formula  symmetry  method  result  measured
In6GaP2As5  R3m  PET-MAD-S 1.6 (machine-learned potential)  shear modulus (Hill average) 27.17 GPa; Young's modulus (Hill average) 70.65 GPa; elastic constant C11 100.4 GPa; elastic constant C12 40.59 GPa; elastic constant C13 34.34 GPa; elastic constant C33 111.6 GPa  -
BP  P63/mmc  r²SCAN+rVV10  shear modulus (Hill average) 48.92 GPa; Young's modulus (Hill average) 119.8 GPa; elastic constant C11 417.0 GPa; elastic constant C12 112.1 GPa; elastic constant C13 -0.86 GPa; elastic constant C33 27.07 GPa  BP (F-43m): shear modulus 157 GPa (polycrystal, derived from nanoindentation modulus and X-ray bulk modulus), Young's modulus 324 GPa
Ge2Si  P3m1, No. 156  LDA  shear modulus (Hill average) 59.64 GPa; Young's modulus (Hill average) 143.9 GPa; elastic constant C11 169.3 GPa; elastic constant C12 44.12 GPa; elastic constant C13 32.54 GPa  -
Cd6S3SeTe2  P3m1, No. 156  PET-MAD-S 1.6 (machine-learned potential)  shear modulus (Hill average) 15.14 GPa; Young's modulus (Hill average) 41.16 GPa; elastic constant C11 70.58 GPa; elastic constant C12 39.42 GPa; elastic constant C13 35.52 GPa; elastic constant C33 77.76 GPa  -
Mn-Pt-Ni compound Mn2PtNi5  Cmmm, No. 65  MACE-MPA-0 (machine-learned potential)  shear modulus (Hill average) 100.6 GPa; Young's modulus (Hill average) 256.9 GPa  -
K2Sb2TiS6  P-3  MACE-MPA-0 (machine-learned potential)  shear modulus (Hill average) 13.10 GPa; Young's modulus (Hill average) 34.50 GPa; elastic constant C11 66.64 GPa; elastic constant C12 31.59 GPa; elastic constant C13 13.85 GPa; elastic constant C33 43.50 GPa  -
PbZnS2 (lead zinc sulfide)  R-3m, No. 166  PBE  shear modulus (Hill average) 15.24 GPa; Young's modulus (Hill average) 42.48 GPa; elastic constant C11 85.32 GPa; elastic constant C12 61.36 GPa; elastic constant C13 49.02 GPa  -
MnTe  Cmc21  PBEsol  shear modulus (Hill average) 8.88 GPa; Young's modulus (Hill average) 24.86 GPa; largest spin moment on one atom 4.008 μB; Poisson's ratio (Hill average) 0.400; longitudinal speed of sound in a polycrystal 3.188 km/s; transverse speed of sound in a polycrystal 1.304 km/s  MnTe (F-43m): Young's modulus 34 GPa (film, nanoindentation on the); MnTe (NiAs type, P63/mmc): ordered moment 5 μB (for Mn); MnTe (hexagonal, P63/mmc): longitudinal speed of sound 3.32 km/s (306 K, in 40 kOe magnetic field), transverse speed of sound 1.83 km/s (81 K, in 40 kOe magnetic field)
RuNi2Si6 (ruthenium nickel silicide)  Immm, No. 71  PET-OMat-S (machine-learned potential)  shear modulus (Hill average) 45.26 GPa; Young's modulus (Hill average) 124.0 GPa  -
pyrite-type platinum diarsenide  -  PBE  shear modulus (Hill average) 83.36 GPa; Young's modulus (Hill average) 207.7 GPa; elastic constant C11 290.7 GPa; elastic constant C12 58.84 GPa; elastic constant C44 66.68 GPa; Poisson's ratio (Hill average) 0.246  -
Ta3NbC4 (tantalum niobium carbide)  Cmmm, No. 65  MACE-MPA-0 (machine-learned potential)  shear modulus (Hill average) 207.2 GPa; Young's modulus (Hill average) 524.6 GPa  -
Ca2MgZn3O6 (calcium magnesium zinc oxide)  R3, No. 146  SevenNet-l3i5 (machine-learned potential)  shear modulus (Hill average) 29.45 GPa; Young's modulus (Hill average) 80.34 GPa; elastic constant C11 135.9 GPa; elastic constant C12 77.66 GPa; elastic constant C13 79.35 GPa; elastic constant C33 141.4 GPa  -